First-principles data

- WSCl4 (P-1): r²SCAN+rVV10 mean atomic volume 25.5 Å³/atom [observed: volume 26.27 Å³/atom (diffraction)]